First-principles data

Sm2Ge2O7 (Fd-3m) / hybrid DFT (HSE06) (remark: 4f levels left out) / calculated E_g^dir: 4.84 eV / calculated band gap with SOC: 4.65 eV
LuOI (P4/nmm) / hybrid DFT (HSE06) / calculated E_g^dir: 4.64 eV / calculated band gap with SOC: 4.04 eV
Hf2(CN2)N2 (P-3m1) / hybrid DFT (HSE06) / calculated E_g^dir: 3.90 eV / calculated band gap with SOC: 3.56 eV
tetragonal NaNiVO4 (P4122) / hybrid DFT (HSE06) / calculated E_g^dir: 4.17 eV
rhombohedral bismuth scandium oxide (BiScO3) (R3c) / hybrid DFT (HSE06) / calculated E_g^dir: 4.36 eV
tetragonal Cu4GeO4 (I-4m2) / hybrid DFT (HSE06) / calculated E_g^dir: 2.47 eV / calculated band gap with SOC: 2.04 eV / mass per unit volume: 4.25 g/cm3 / ΔE vs. competing phases: 65 meV per atom
tetragonal Cd3SiAs2S2 (P-4m2) / DFT (r2SCAN) / calculated E_g^dir: 0.42 eV
BaTiO3 (P-1) / HSEsol / calculated E_g^dir: 5.87 eV / calculated band gap with SOC: 5.82 eV / mass per unit volume: 4.50 g/cm3 / ΔE vs. competing phases: 91 meV per atom [experiment: BaTiO3 (P4mm): smallest direct gap = 3.05 eV (298 K, optical absorption); BaTiO3 (perovskite, P4mm): band gap = 3.3 eV (approximate); BaTiO3 (phase II): density = 6.02 g/cm³ (calculated density, as from X-ray cell)]
InS (Pnnm) / hybrid DFT (HSE06) / calculated E_g^dir: 2.65 eV / calculated band gap with SOC: 2.53 eV / mass per unit volume: 4.77 g/cm3 / ΔE vs. competing phases: 18 meV per atom [experiment: smallest direct gap = 2.58 eV (orthorhombic, single crystal, 10 K, optical absorption), band gap = 2.07 eV (β, orthorhombic, indirect), density = 5.18 g/cm³]
tetragonal lanthanum orthoarsenate (LaAsO4) (I41/amd) / hybrid DFT (HSE06) / calculated E_g^dir: 6.13 eV
calcite-type chromium(III) borate / r²SCAN+U / calculated E_g^dir: 2.77 eV
Al2Te2S (C2221) / hybrid DFT (HSE06) / calculated E_g^dir: 2.68 eV / calculated band gap with SOC: 2.50 eV